Simulation summary

Formula, Symmetry, System, Theory, Remark, Result, expt.
Ge3SiO8, C2, -0.8% biaxial strain in the (010) plane, PBE, -, conduction-band effective mass 0.52 m₀, -
Zr8C3N5, Cm, -, PBEsol, -, formation energy -1.59 eV/atom, -
PbCl2, Fm-3m, -, HSE06, -, calculated lowest direct band-gap energy E_dir 5.220 eV, "PbCl2 (orthorhombic, Pnma): band gap = 4.88 eV (298 K)"
YSc2InN4, Pmm2, +2.4% biaxial strain parallel to (001), PBEsol, -, cell volume per atom 12.9 Å3/atom, -
LiCaMg2, P4/mmm, +3.6% biaxial strain parallel to (001), PBE, -, lowest Γ-point phonon frequency excluding acoustic modes (imaginary reported as negative) 138.5 cm^-1, -
Mg2SbBr, R3m, -, SevenNet-0+D3(BJ) (machine-learned potential), doubtful: it relaxed to a cell whose proportions differ from the given one's by over 8%; without LO-TO splitting, maximum zone-center phonon frequency (no LO-TO splitting) 285 cm^-1, -
WS2, -, "sheet, cell parameters taken from WSe2", HSEsol, -, calculated lowest direct band-gap energy E_dir 1.741 eV, -
As2Sb2S3Te3, -, sheet, PBEsol, -, conduction band minimum below the vacuum level 4.57 eV, -
CuPt-ordered In2PAs, R3m, -, PBEsol, -, cell volume per atom 26.8 Å3/atom, -
pyrochlore Lu2Mn2O7, -, -, PBE+U, -, net magnetization 0.55 μB per atom, "saturation moment per atom = 0.4727 μB (powder, 5 K, magnetization versus field)"
L12 Fe3Pd, -, non-spin-polarized, PBE, -, DOS near EF (about ±0.4 eV) 1.998 states/eV per atom; energy relative to the ferromagnetically initialized state 364.0 meV per Fe atom, -
Cu2Cd3Sn3O8, C2, -, r²SCAN, -, density ρ 6.712 g/cm3; mean nearest-neighbour (NN) spacing 1.990 Å; lattice parameter a 7.903 Å; lattice parameter b 8.137 Å; lattice parameter c 7.300 Å; lattice angle β of the conventional cell 91.41 deg, -
Zr3Si3N8, R3, -0.8% [0001] uniaxial strain, PBE, -, calculated electronic band gap 2.45 eV, -
ordered SnS0.75Te1.25, Pm, -, vdW-DF-cx, doubtful: it includes the strain energy of another functional's geometry, formation energy -0.22 eV/atom, -
Pd3Ni3Sn2, Pmm2, -, SevenNet-l3i5 (machine-learned potential), -, cell volume per atom 15.0 Å3/atom, -
TaNbO5, P2/m, +1.5% biaxial strain in the (001) plane, PBE, -, lattice parameter a 5.842 Å; lattice parameter b 3.655 Å; lattice parameter c 11.99 Å; density ρ 4.592 g/cm3; mean nearest-neighbour (NN) spacing 1.866 Å; shortest O–neighbor distance in the first coordination shell 1.808 Å, -
YAlO3, Imma, +1.5% [001] uniaxial strain, PBEsol, -, lattice parameter a 5.179 Å; lattice parameter b 7.367 Å; lattice parameter c 5.316 Å; density ρ 5.366 g/cm3; mean nearest-neighbour (NN) spacing 1.964 Å; shortest Y–neighbor distance in the first coordination shell 2.238 Å, "unstrained YAlO3 (Pnma): density = 5.37 g/cm³ (298 K, Ce-activated)"
TiSiC2, P3m1, "+1.6% biaxial strain in the (0001) plane, other dimensions held", PBEsol, -, ⟨σ∥⟩ (tension positive) 6.849 GPa, -
ilmenite TiFeO3, R-3, +6.75% shear strain between [1-100] and [0001], PBE, -, net magnetization 0.80 μB per atom, -
SnSi5Ge6, P3m1, -, PET-OMat-S (machine-learned potential), without LO-TO splitting, maximum zone-center phonon frequency (no LO-TO splitting) 385 cm^-1, -
In4Sb3P, P-43m, on the lattice of In4As3P, PBE+D3(BJ), -, calculated electronic band gap 0.22 eV, -
alumotantite (AlTaO4), -, +1% biaxial strain parallel to (001), PBEsol, -, calculated electronic band gap 3.25 eV, -
ZrSSe, C2/m, -, rev-vdW-DF2, -, calculated lowest direct band-gap energy E_dir 0.333 eV, -
GeZnO2, Pmc2_1, -, PBEsol, -, calculated lowest direct band-gap energy E_dir 2.144 eV, -